cobalt disilicide (CoSi2) (P-3m1, #164), under 4 GPa pressure by GGA-PBEsol -> density of states within about 0.2 eV of the Fermi level 0.520 states/eV per atom, mean Fermi velocity 4.549 10⁵ m/s
Sr2HfSnO6 (P4/mmm) by GGA-PBEsol -> calculated band gap 2.7 eV
NbRe3 (Cmmm) by r2SCAN+SOC -> density of states within about 0.2 eV of the Fermi level 0.918 states/eV per atom, mean Fermi velocity 5.192 10⁵ m/s
BiSc2AlO6 (R3, #146), in the BiFe2AlO6 lattice by GGA-PBE -> mean electron effective mass 0.86 electron masses
InGaSb2 (Pmmn) by GGA-PBEsol -> density of states within about 0.2 eV of the Fermi level 0.397 states/eV per atom
Ti2Sn2S7Se (P3m1), +2.4% uniaxial strain along [1-100] by PBE+D3(BJ) -> calculated band gap 0.0 eV
Al4AsSb3 (Cm), +1.5% biaxial strain in the (010) plane by PBE0 -> calculated smallest direct gap 1.970 eV
FeSi-type ruthenium monosilicide by MACE-MPA-0 (machine-learned potential) -> lowest optical phonon at the zone centre (negative if imaginary) 120.2 cm⁻¹
PbHgS2 (P3m1) by PBE+U -> mean electron effective mass 0.18 electron masses
strontium titanium trioxide (SrTiO3) (P63/mmc, #194), (0001) in-plane biaxial strain of +3.6%, no out-of-plane cell relaxation by GGA-PBE -> mean electron effective mass 0.70 electron masses [measured: SrTiO3 (Pm-3m): electron mass = 1.5 mₑ (a cyclotron mass, at a low temperature, by quantum oscillations, on electron-doped single crystals)]
zincblende SiGe by GW (G0W0 from PBEsol) -> calculated smallest direct gap 2.520 eV
Co5Cu3 (Fmm2, #42), (010) biaxial strain, ε = -1.5% by GGA-PBEsol (remark: doubtful) -> energy relative to the unstrained cell 6.725 meV/atom
Au2Cu (P-3m1, #164), (0001) biaxial strain, ε = +0.75% by SevenNet-l3i5 (machine-learned potential) -> energy relative to the unstrained cell 0.762 meV/atom, mean in-plane stress, positive in tension 1.006 GPa
BaSnGe3O9 (P-6c2, #188), under 4 GPa pressure by WC -> hole mass (harmonic mean over directions) 3.687 m_e
MgZnO2 (Fd-3m, #227) by r²SCAN -> density 5.313 g/cm³, mean distance to the nearest neighbour 2.108 Å, lattice constant a 8.474 Å
Ga3AlN4 (R-3m, #166) by GGA-PBEsol -> formation energy -0.4 eV per atom
fluorite ceric oxide, (111) in-plane biaxial strain of +2%, no out-of-plane cell relaxation by GGA-PBEsol -> static dielectric constant 33 [measured: unstrained CeO2 (Fm-3m): static permittivity = 21.2 (293 K, at 0.5 to 1.5 MHz)]
Nb3CN2 (Pmmn), -2% biaxial strain in the (001) plane by GGA-PBE -> volume 11 Å³ per atom
rutile (titanium(IV) oxide), -1.5% [001] uniaxial strain by Buckingham (force field) -> volume 10 Å³ per atom [measured: unstrained TiO2 (P42/mnm): volume = 10.40 Å³/atom (diffraction)]
moly disulfide (MoS2), isolated sheet, under an in-plane biaxial strain of -1% by GGA-PBEsol -> calculated band gap 0.0 eV
TiIrO4 (Cmmm, #65), -2% [001] uniaxial strain by GGA-PBEsol -> longest distance from Ti to its first shell of neighbours 1.976 Å, mean transverse strain 0.704 %
cubic BaTiO3 (Pm-3m) by WC (remark: doubtful) -> hole mass (harmonic mean over directions) 1.182 m_e
In4P3As (I-42m, #121) by LDA -> elastic constant C13 53.78 GPa, elastic constant C33 96.23 GPa, elastic constant C44 43.23 GPa, Poisson's ratio (Hill average) 0.294, Vickers hardness (empirical estimate) 4.916 GPa, longitudinal speed of sound in a polycrystal 4.676 km/s
Cd4SnS3Te2 (I4mm, #107), under 1.5 GPa pressure by PET-OMat-S (machine-learned potential) -> volume 25 Å³ per atom